First-principles data

Nb$_{3}$TaC$_{4}$ (space group R-3m) was studied in PBE, where its density ρ equals 9.364 g/cm3, its mean NN distance equals 2.237 Å, its lattice constant a equals 3.169 Å, its lattice constant c equals 31.05 Å and its average distance from the Nb site to its 6 nearest neighbors equals 2.244 Å. TiSiS$_{2}$ (space group Pmm2) (+1% uniaxial strain parallel to [100]) was studied in LDA (remark: doubtful: it includes the strain energy of another functional's geometry), where its E(ε) − E(0) equals 1.181 meV atom⁻¹. AgIn (space group P-6m2) ((11-20)-plane biaxial strain: +2%) was studied in LDA (remark: doubtful), where its E(ε) − E(0) equals 1.744 meV atom⁻¹. Within PBEsol, MgZnO2 (space group Cm) (+1.2% uniaxial strain along [010]) is found to have a hole conductivity effective mass (directional harmonic mean) of 0.907 m_0, an E(ε) − E(0) of 0.551 meV atom⁻¹ and a uniaxial stress (+ tensile, − compressive) of 1.351 GPa. Within SevenNet-0+D3(BJ) (machine-learned potential), Ga$_{4}$AlN$_{5}$ (space group R3m) is found to have a cell volume per atom of 11 A^3/atom. InGaTe$_{2}$ (space group R3m) was studied in PET-MAD-S 1.6+D3(BJ) (machine-learned potential), where its formation enthalpy equals -0.4 eV atom⁻¹. Within PBEsol, Al4As3P (space group P-43m) is found to have a lattice constant a of 5.625 Å, a density ρ of 3.393 g/cm3 and a mean NN distance of 2.414 Å. chromium(III) phosphide (space group P6$_{3}$/mmc) was studied in LDA, where its formation enthalpy equals -0.6 eV atom⁻¹. Measurements on CrP (Pnma) find a formation enthalpy of -106.7 kJ/mol (298 K, relative to red phosphorus). CoPtNi (space group Imm2) (+0.75% uniaxial strain along [100]) was studied in vdW-DF-cx, where its near-Fermi-level density of states (DOS, window half-width ≈ 0.2 eV) equals 0.964 states/eV per atom, its avg. Fermi velocity v$_{F}$ equals 3.192 10⁵ m/s, its DOS spin polarization near E$_{F}$ equals -61.50 % and its largest atomic spin magnetic moment equals 1.800 Bohr magnetons. Al$_{2}$SeS (space group P-6m2) was studied in PET-OMAD-S+D3(BJ) (machine-learned potential), where its formation enthalpy equals -0.7 eV atom⁻¹. Within EAM (force field), TiFe (space group Pm-3m) (+1.2% biaxial strain in the (001) plane) is found to have a cell volume per atom of 14 A^3/atom. As measured, unstrained TiFe (Pm-3m) has a volume of 13.18 Å³/atom (diffraction). Ge$_{2}$Si (space group Pmn2$_{1}$) was studied in SevenNet-l3i5 (machine-learned potential), where its cell volume per atom equals 22 A^3/atom. Within PBEsol, barium fluorohydride (space group F-43m) is found to have a total (electronic + ionic) dielectric constant of 9. Within PET-OMat-S (machine-learned potential), FeNiB$_{2}$ (space group P2$_{1}$/m) (+1.6% strain along the [001] axis, no transverse cell relaxation) is found to have an E(ε) − E(0) of 2.196 meV atom⁻¹ and a uniaxial stress (+ tensile, − compressive) of 5.459 GPa. La$_{2}$GeI$_{2}$ (space group R-3m) was studied in HSE06, where its computed minimum direct band gap equals 0.655 eV. SrPbTi$_{2}$O$_{6}$ (space group Fm-3m) ((001)-plane biaxial strain: +1%) was studied in PBEsol, where its density ρ equals 6.661 g/cm3, its mean NN distance equals 2.121 Å, its smallest first-neighbour distance of oxygen equals 1.943 Å, its distance from oxygen to the furthest atom in its first coordination sphere equals 1.975 Å and its out-of-plane strain ε$_{⊥}$ for the (001) orientation equals -0.671 %. trigonal Cd2SbBr (space group P3m1, #156) (on the lattice of Cd2AsBr) was studied in PBEsol, where its mean NN distance equals 2.673 Å and its average distance from the Sb site to its 4 nearest neighbors equals 2.626 Å. B$_{2}$AlP$_{2}$As (space group P3m1) (+2.4% strain along the [0001] axis, no transverse cell relaxation) was studied in PBE0, where its computed bandgap equals 1.8 eV. L21 Ni$_{2}$MnSn was studied in PBE, where its lattice constant a equals 6.059 Å, its density ρ equals 8.690 g/cm3 and its mean NN distance equals 2.624 Å. Experiment gives it a = 6.046 Å (L2_1 Heusler austenite). RuSnS$_{4}$ (space group Cmmm) was studied in PBEsol, where its near-Fermi-level density of states (DOS, window half-width ≈ 0.2 eV) equals 0.556 states/eV per atom. Within PBEsol, rutile HfO2 (space group P42/mnm) (started as rutile) is found to have a computed bandgap of 3.9 eV. In the lab, HfO2 (phase not stated) shows a band gap of 5.8 eV. Within PBE, InAlO$_{3}$ (space group C2/m) (at a pressure of 2 GPa) is found to have a computed minimum direct band gap of 2.520 eV. Within GFN1-xTB (tight binding), SnGe (space group R3m) (-1.6% biaxial strain in the (0001) plane) is found to have an E(ε) − E(0) of 4.125 meV atom⁻¹ and a mean in-plane normal stress in the tension-positive convention of -1.483 GPa. Within PBEsol, CdSnSi$_{2}$O$_{6}$ (space group C2/c) ((001)-plane biaxial strain: -2.4%) is found to have an electron effective mass m* of 0.68 m_0.